At the DFT (PBE) level, Pb2ZrNbO6 (#123) (uniaxial [001] strain of -2.25%) shows a volume of 14 Å^3/atom.

According to DFT (PBE), Mg3ZnO4 (#65) has a volume of 10 Å^3/atom.

At the vdW-DF2 level, La2ScLuO6 (#156) shows a volume of 15 Å^3/atom.

At the DFT (PBE) level, Na2PtO2 (#71) (uniaxial [001] strain of +1%) shows a volume of 14 Å^3/atom. When unstrained Na2PtO2 (Immm) is measured, the volume is 13.71 Å³/atom (diffraction).

At the GFN1-xTB (tight binding) level, SiGe2C (#115) (uniaxial [100] strain of +1%) shows a volume of 18 Å^3/atom.

At the WC level, Li2SO (#186) shows a volume of 12 Å^3/atom.

According to SevenNet-l3i5 (machine-learned potential), IrAgCu4 (#6) has a volume of 13 Å^3/atom.

At the PBE+D3(BJ) level, HfTiS4 (#164) shows a volume of 20 Å^3/atom.